Computed values

crystal & space group & system & theory & remark & result & measured \\
\hline
LaBiAl2O6 & P-3m1 & - & MACE-MPA-0+D3(BJ) (machine-learned potential) & - & min. optical phonon freq. at Γ (imag. as negative) 70.09 cm⁻¹ & - \\
ordered CdS0.5Se0.5 & P-4m2 & - & AM05 & - & directional harmonic mean hole mass ⟨1/mh*⟩⁻¹ 0.245 m_e; shear modulus (VRH average) 16.76 GPa; VRH Young's modulus 46.02 GPa; elastic tensor component C33 71.72 GPa; elastic tensor component C44 25.17 GPa & - \\
CdMg4SSe4 & Imm2 & - & PET-MAD-S 1.6 (machine-learned potential) & - & min. optical phonon freq. at Γ (imag. as negative) 47.55 cm⁻¹ & - \\
Zn5S4Se & I-4m2 & - & GGA-PBEsol & - & mean atomic volume 19.8 Å^3/atom & - \\
Al2InGaO6 & R3 & - & GGA-PBE & - & lattice parameter a 5.069 Å; lattice parameter c 13.49 Å; density 5.549 g cm⁻³; mean nearest-neighbour distance 1.926 Å; shortest Al–neighbor distance in the first coordination shell 1.888 Å; maximum first-shell bond length around aluminum 2.011 Å & - \\
ordered Ta0.5Nb0.5O2 & Pmmm & - & GGA-PBEsol & - & bulk modulus 262 GPa & - \\
GeHf2O6 & C222 & +1% equibiaxial strain in (100) & r2SCAN+rVV10 & - & calculated Eg (direct) 4.858 eV & - \\
TeSnO4 & Cmmm & - & SevenNet-0 (machine-learned potential) & - & shear modulus (VRH average) 58.30 GPa; VRH Young's modulus 155.4 GPa & - \\
Sr3Bi2O8 & R-3m & - & GGA-PBEsol & without LO-TO splitting & highest Γ-point phonon frequency 716 cm⁻¹ & - \\
W2MoCrN4 & P-3m1 & +1.5% [11-20] uniaxial strain, lateral dimensions fixed & GGA-PBEsol & doubtful & mean nearest-neighbour distance 2.121 Å; shortest Cr–neighbor distance in the first coordination shell 2.087 Å; maximum first-shell bond length around chromium 2.095 Å & - \\
wurtzite CuI & P63mc & - & PBE+D3(BJ) & - & formation energy -0.28 eV/atom & CuI (F-43m): formation enthalpy = -67.9 kJ/mol (298.15 K) \\
Cd2PI & R3m & -1% equibiaxial strain in (0001) & PET-OMat-S+D3(BJ) (machine-learned potential) & - & ΔE vs. the undeformed cell 1.868 meV atom⁻¹; mean biaxial stress (tension positive) -0.982 GPa & - \\
SrLaCuO4 & Cmmm & -0.8% equibiaxial strain in (001) & GGA-PBEsol & - & calculated E_gap 0.00 eV & - \\
TiTa3O8 & P2/m & - & GGA-PBEsol & - & D(E) averaged from about 0.4 eV below to about 0.4 eV above EF 0.442 states/eV per atom; near-EF spin polarization 13.06 %; maximum atom-resolved spin moment 0.354 μ_B & - \\
NbNiSi & F-43m & P = 4.5 GPa & DFT-LDA & - & D(E) averaged from about 0.2 eV below to about 0.2 eV above EF 0.875 states/eV per atom; Fermi-surface average of vF 3.307 10⁵ m/s & - \\
KZnSb & P63mc & - & DFT-LDA & - & mean atomic volume 32.9 Å^3/atom & KZnSb (P63/mmc): volume = 31.24 Å³/atom (diffraction) \\